Computed values

crystal & space group & theory & calculated band gap [eV] & experiment \\
\hline
trigonal CaMgP$_2$Se$_6$ & P$\bar{3}$1c & an optimally tuned hybrid with spin-orbit coupling & 3.8 & - \\
tetragonal Na$_2$CaSb$_2$ & P4/mbm & hybrid DFT (HSE06) & 0.2 & - \\
Zr2Te3I4 & Cm & hybrid DFT (HSE06) & 1.9 & - \\
tetragonal BaMg$_4$SnSb$_2$ & P4/mmm & HSEsol & 0.5 & - \\
SrSiF6 & R-3 & hybrid DFT (HSE06) & 9.9 & - \\
fluorite-type CoSi2 & Fm-3m & DFT (r2SCAN) & 0.0 & - \\
alpha-molybdenum ditelluride & - & HSE06 with spin-orbit coupling & 1.1 & band gap 0.88 eV (2H, 300 K, infrared measurement at ambient conditions) \\
monoclinic CuSi$_4$P$_3$ & Cc & hybrid DFT (HSE06) & 0.8 & - \\